## Sr4ScNbSe8 in C2/m, at 4 GPa
DFT (PBE) results
atomic volume: 27 Å^3/atom

## tetragonal Pb<sub>2</sub>SnTiO<sub>6</sub> in #99
DFT (PBEsol) results
m<sub>h</sub>* (harmonic average over directions): 0.662 m_0

## rhombohedral LiInTi<sub>2</sub>O<sub>6</sub> in #146
r2SCAN meta-GGA results
theoretical energy band gap: 3.9 eV

## corundum (aluminum oxide), -3.6% biaxial strain parallel to (0001), zero out-of-plane strain
GW (G₀W₀@PBE) results
theoretical direct band gap: 9.628 eV
measured: unstrained Al2O3 (R-3c): band gap 8.8 eV

## tetragonal Fe<sub>2</sub>Co<sub>3</sub>Pt<sub>3</sub> in #115
SevenNet-0 (machine-learned potential) results
B<sub>0</sub>: 188 GPa

## tetragonal SnCuO<sub>2</sub> in #99
optB88-vdW results
density of states at the Fermi energy: 0.512 states/eV per atom
⟨v<sub>F</sub>⟩: 2.947 10⁵ m/s
Voigt–Reuss–Hill shear modulus: 17.09 GPa
E<sub>VRH</sub>: 44.37 GPa
elastic constant C<sub>11</sub>: 137.7 GPa
elastic constant C<sub>12</sub>: 82.55 GPa

## hexagonal divanadium nitride
DFT (PBE) results
electronic DOS in a window of about ±0.2 eV centered on the Fermi energy: 0.562 states/eV per atom

## monoclinic KCu<sub>2</sub>NiF<sub>7</sub> in #15
PBE+U results
magnetization M: 0.0 μ_B/atom